Computed values

* tetragonal ThPd4Al8 [I4/mmm], palladium-site zinc, 6.25% Zn-doped: r²SCAN electronic DOS in a window of about ±0.4 eV centered on the Fermi energy 0.315 states/eV per atom
* alpha-quartz SiO2(0001) slab [P3221], slab thickness = 7.3 Å: HSE06@PBE IP 9.9 eV; vs measured: SiO2 (amorphous): ionisation energy = 9.4 eV
* trigonal ordered In0.5Al0.5N(11-20) slab [P3m1], slab thickness = 6.6 Å: PBE calculated energy band gap 1.2 eV; vs measured: In0.5Al0.5N (alloy, wurtzite, P63mc): optical gap = 2.56 eV (film, sputtered on sapphire, degenerate n-type 10^20-10^21 cm-3, Burstein-Moss shifted)
* hexagonal La2Al2I [P63/mmc], neutral iodine self-interstitial, pure-element reservoirs, 40-atom supercell: r²SCAN+D3(BJ)-ATM (remark: doubtful) energy of formation 0.5 eV
* trigonal ordered Ge0.5Si4.5C [P3m1]: PET-OMAD-S (machine-learned potential) elastic constant C44 42.77 GPa
* orthorhombic InGaAlP3 [Imm2]: PBE softest optical mode frequency at q = 0 (negative if unstable) 75.55 1/cm
* rhombohedral CoNiSi4 [R-3m], cobalt-site platinum, site fraction 1/4: PET-OMat-S (machine-learned potential) energy of substitution 0.3 eV
* TiS2 [I-42d]: PBEsol atomic volume 24 Å³ per atom; vs measured: TiS2 (C2/m): volume = 39.12 Å³/atom (diffraction)